Ga2Te5 (space group I4/m) by r²SCAN => calculated minimum direct energy gap 1.362 eV [lab value: Ga2Te5 (I4/m): smallest direct gap = 1.36 eV (film, optical absorption corrected for scattering)]